Simulation summary

DFT (PBE) predicts that trigonal LiGaSTe [P3m1] has an electronic density of states near the Fermi level (within about 0.2 eV) of 0.243 states/eV per atom and a mean carrier speed at the Fermi energy of 4.775 10⁵ m/s.
DFT (r2SCAN) gives Cs2HfI6 [Fm-3m] a G_H of 5.68 GPa, a Young's modulus (Voigt–Reuss–Hill average) of 14.35 GPa, an elastic modulus C11 of 15.26 GPa, an elastic modulus C12 of 7.52 GPa and an elastic modulus C44 of 7.35 GPa.
DFT (PBE) predicts that orthorhombic TbIrSi₂ [Immm] (-3% [100] uniaxial strain, lateral dimensions fixed) has a uniaxial stress σ (positive in tension) of -7.164 GPa.
B3LYP gives rhombohedral BiSbSe₂Te [R3m] ((0001) plane strained biaxially by -1.2%) a calculated smallest direct gap of 1.031 eV. In the lab, unstrained BiSbSe2Te (tetradymite solid solution, R-3m) shows a band gap of 0.3 eV (77 K, scanning tunneling spectroscopy).
DFT (PBE) gives cubic TlSrWNbO₆ [F-43m] (at the lattice parameters of KSrWNbO₆) an electronic density of states near the Fermi level (within about 0.2 eV) of 0.249 states/eV per atom.
DFT (PBEsol) gives rhombohedral Mg₂Be₂TeSe₃ [R3m] a heat of formation of -0.74 eV atom⁻¹.
DFT (PBEsol) gives cubic CdZnGa₄O₈ [F-43m] ((110) plane strained biaxially by -3.6%) a volume per atom of 10.6 Å3/atom.
PET-OMat-S (machine-learned potential) predicts that monoclinic Pb₄SSeTe₂ [Pm] (remark: doubtful: it includes the strain energy of another functional's geometry) has a heat of formation of -0.46 eV atom⁻¹.
DFT (PBE) predicts that orthorhombic CuInAl [Amm2] has a unit cell dimension a of 9.047 Å, a unit cell dimension b of 5.140 Å, a c of 9.111 Å, a ρ of 6.439 g/cc, an average nearest-neighbor distance of 2.665 Å and a minimum first-shell coordination distance d_min of Cu of 2.568 Å.
PET-MAD-S 1.6 (machine-learned potential) gives a sheet of Pt₃Se₄Te₂ (remark: doubtful: it includes the strain energy of another functional's geometry) a heat of formation of -0.42 eV atom⁻¹.
DFT (PBE) gives Ca4CSI2 [C2/m] an incompressibility of 37 GPa.
PET-OMAD-S (machine-learned potential) gives FeSi-type RuSi [P2₁3] a volume per atom of 12.9 Å3/atom.
rigid-ion Morse (force field) gives monoclinic GeSi₃O₈ [C2] ((001) plane strained biaxially by +1%) a strain energy of 0.324 meV/atom and a mean biaxial stress (tension positive) of 0.336 GPa.
DFT (PBE) gives tetragonal CeNi₂SiGe [I4mm] a unit cell dimension a of 4.088 Å, a c of 9.656 Å, a ρ of 7.372 g/cc, an average nearest-neighbor distance of 2.490 Å, a minimum first-shell coordination distance d_min of Ni of 2.313 Å and a longest Ni bond length in the first coordination shell of 2.398 Å.
DFT (r2SCAN) gives orthorhombic FeCoPtNi [Pmm2] a magnetic moment of 1.49 μ_B/atom. When FeCoPtNi (alloy, Fm-3m) is measured, the saturation moment per atom is 1.452 μB (50 K, isothermal magnetization).
DFT (PBE) gives orthorhombic AlHf₂NbO₈ [Cmm2] a harmonic average of the effective mass of holes over crystal directions of 1.922 m₀.
PET-OMAD-S (machine-learned potential) gives orthorhombic HfZr₃Si₈ [Amm2] a G_H of 93.24 GPa, a Young's modulus (Voigt–Reuss–Hill average) of 224.9 GPa, a Poisson's ratio (Voigt–Reuss–Hill average) of 0.206, a speed of sound (longitudinal, polycrystalline) of 6.601 km/s, a speed of sound (shear waves, polycrystal) of 4.016 km/s and a Debye temperature Θ_D from the average sound velocity of 522.0 K.
DFT (PBEsol) predicts that orthorhombic Sr₄ZrSn₃O₁₂ [Pmmm] (under 2 GPa pressure) has a volume per atom of 13.4 Å3/atom.
DFT (PBEsol) predicts that monoclinic GaInN₂ [Cm] (remark: doubtful: the gap is so narrow that the bands may be inverted) has a harmonic average of the effective mass of holes over crystal directions of 0.084 m₀.
rev-vdW-DF2 gives 2H-MoTe2 [P63/mmc] a volume per atom of 25.4 Å3/atom. Experiment gives it a volume of 24.96 Å³/atom (diffraction).
HSE06@PBE gives cinnabar HgTe [P3₁21] a calculated smallest direct gap of 0.911 eV. In experiments on HgTe (F-43m), the band gap is 0.0 eV (300 K).
DFT (r2SCAN) predicts that tetragonal Ga₂AsN [P-4m2] has a volume per atom of 16.4 Å3/atom.
rev-vdW-DF2 gives AlBP2 [Pmm2] a volume per atom of 19.5 Å3/atom.
DFT (PBE) gives monoclinic TaNbN₂ [C2] (-2.4% [100] uniaxial strain) a longest N bond length in the first coordination shell of 2.271 Å and a mean ε_trans of 0.530 %.
GW (G0W0@PBE) gives rutile TiO2 [P42/mnm] a calculated smallest direct gap of 3.151 eV. In experiments on it, the smallest direct gap is 3.2 eV (rutile).
PBE+U predicts that monoclinic Li₃Mn₂F₇ [C2/c] has a volume per atom of 11.7 Å3/atom.
PET-OMAD-S+D3(BJ) (machine-learned potential) predicts that orthorhombic Si₂GeO₆ [C222] (under 2.5 GPa pressure) has a volume per atom of 14.2 Å3/atom.
DFT (PBE) gives rhombohedral Sn₂GeSiO₈ [R3m] a harmonic average of the effective mass of holes over crystal directions of 2.908 m₀.
DFT (r2SCAN) gives TaSi2C3 [P3m1] (-2.4% biaxial strain in the (0001) plane) a unit cell dimension a of 3.096 Å, a c of 16.18 Å, a ρ of 6.756 g/cc, an average nearest-neighbor distance of 1.921 Å, a minimum first-shell coordination distance d_min of Ta of 2.025 Å and a longest Ta bond length in the first coordination shell of 2.158 Å.
DFT (PBE) gives rhombohedral PbSb₂O₆ [R-3m] a ρ of 7.472 g/cc, an average nearest-neighbor distance of 2.066 Å, a unit cell dimension a of 10.58 Å, a c of 11.28 Å and an avg. NN distance at the Sb site (6 neighbors) of 2.015 Å.
PBE+D2 gives Nb2O5 [Pbam] (remark: doubtful: it includes the strain energy of another functional's geometry) a heat of formation of -2.58 eV atom⁻¹. As measured, Nb2O5 (phase not stated) has a formation enthalpy of -463.2 kcal/mol (298 K).
DFT (PBE) gives hexagonal WMo₃Se₈ [P-6m2] a harmonic average of the effective mass of holes over crystal directions of 0.997 m₀.